First-principles data

Crystal & Space group & Case & Method & Volume [Å3/atom] & lab value \\
\hline
tetragonal Pt2GeSi & P4/mmm & - & DFT-PBE & 15.9 & - \\
orthorhombic PbZnSSe & Amm2 & - & DFT (LDA) & 21.8 & - \\
orthorhombic RuCuAl4 & Cmmm & (100) plane strained biaxially by -0.5% & optB88-vdW & 14.3 & - \\
hexagonal Sc2MnSiN4 & P-6m2 & - & DFT-PBE & 11.8 & - \\
cubic SrNbO3 & - & - & DFT-PBE & 13.4 & SrNbO3 (Pnma): volume = 13.07 Å³/atom (diffraction) \\
CsCo2NbO6 & Pmn21 & - & PBE+U & 18.5 & - \\
trigonal Ti3Mo3Al2C4 & P-3m1 & pressure: 8 GPa & DFT-PBEsol & 11.8 & - \\
orthorhombic Nb4Zn3Al6Si3 & Pmm2 & - & MACE-MPA-0 (machine-learned potential) & 15.0 & - \\
hexagonal NbSiC2 & P6_3mc & - & WC & 12.2 & - \\
WCo2Al & Fm-3m & - & DFT-PBEsol & 12.4 & - \\
orthorhombic Mg2CrP2O9 & Iba2 & - & PBE+U & 13.3 & - \\
orthorhombic HfSiO4 & Cmmm & - & DFT-PBEsol & 10.2 & HfSiO4 (I41/amd): volume = 10.73 Å³/atom (diffraction) \\